DFT results

Q: What does PBEsol+U give for infinite-layer LaNiO₂ (pressure: 5 GPa)?
A: The net magnetization is 0.23 μ_B/atom.

Q: What does PET-OMat-S (machine-learned potential) give for RuCuC₅N₆O in #107?
A: The Hill shear modulus is 14.17 GPa, the Young's modulus (Voigt–Reuss–Hill average) is 37.59 GPa, the second-order elastic constant C11 is 90.40 GPa, the second-order elastic constant C12 is 76.12 GPa, the second-order elastic constant C13 is 5.60 GPa and the second-order elastic constant C33 is 38.32 GPa.

Task: estimate the HSE result for zincblende ZnPo.
Answer: heat of formation -0.39 eV per atom

Task: estimate the ωB97X result for CuAgB2Se4 in I-4 (+1.5% biaxial strain in the (001) plane).
Answer: calculated smallest direct gap 6.974 eV

Task: estimate the GGA-PBEsol result for FePdPt₂Ni₄ in #115 (pressure: 6 GPa).
Answer: net magnetization 0.82 μ_B/atom

Q: What does HSE give for La₄RhAg₃ in #25 (-2.25% biaxial strain in (100), no Poisson relaxation)?
A: The calculated energy gap is 0.00 eV.

Task: estimate the GGA-PBEsol result for Mg₄CdSnS₆ in #10.
Answer: mean atomic volume 18.9 Å^3/atom

Task: estimate the HSE result for ordered Ge₀.₃₇₅Sn₀.₃₇₅Si₀.₂₅ in #8 (+0.5% isotropic strain within the (001) plane).
Answer: mean atomic volume 26.3 Å^3/atom

Task: estimate the r²SCAN result for SnPb3 in Pmmn.
Answer: N(E) within ~0.2 eV of E_F 0.215 states/eV per atom

Task: estimate the rVV10 result for CrFe₅Pd₂ in #139 (at the lattice parameters of CrFe₅Cu₂) (remark: doubtful).
Answer: N(E) within ~0.2 eV of E_F 0.857 states/eV per atom, near-E_F spin polarization -7.13 %, maximum atom-resolved spin moment 1.882 μB, magnetocrystalline anisotropy K per atom (K > 0 for an easy axis) 0.067 meV per atom, magnetocrystalline anisotropy energy density (positive for an easy axis) 0.933 MJ/m³ and orbital moment m_orb of the most strongly magnetic element 0.046 μB

Q: What does GGA-PBEsol give for Cr₇Si in #139?
A: The mean atomic volume is 11.2 Å^3/atom.

Task: estimate the GGA-PBEsol result for ReNiZn4Cd2 in P4/mmm.
Answer: optical reflectance for 589 nm light 44.49 %, n(589 nm) 3.311, imaginary refractive index (589 nm) 2.296, n(193 nm) 0.943 and imaginary refractive index (193 nm) 2.366

Task: estimate the GGA-PBEsol result for GdNbO4 in C2/c (+3% biaxial strain in the (001) plane).
Answer: unit-cell edge length a 7.265 angstrom, b-axis length 11.36 angstrom, cell length c 5.135 angstrom, crystal density 6.788 g/cm3, mean distance to the closest neighbouring atom 1.952 angstrom and minimum distance from O to its nearest neighbors 1.860 angstrom
Experimentally, GdNbO4 (C2/c) has b = 11.09 Å (diffraction, on the paper's own axes).

Q: What does HSE give for MgLaIrGe₂ in #22 (I-4m2 atomic arrangement)?
A: The N(E) within ~0.4 eV of E_F is 0.371 states/eV per atom.

Q: What does SevenNet-0 (machine-learned potential) give for Be₃HgS₄ in #215?
A: The Hill shear modulus is 27.66 GPa, the Young's modulus (Voigt–Reuss–Hill average) is 73.61 GPa, the second-order elastic constant C11 is 108.7 GPa, the second-order elastic constant C12 is 54.43 GPa, the second-order elastic constant C44 is 28.02 GPa and the ν_H is 0.331.

Task: estimate the GGA-PBEsol result for LaLuAl₂O₆ in #123 (pressure: 12 GPa).
Answer: electron effective mass m* 0.47 m_0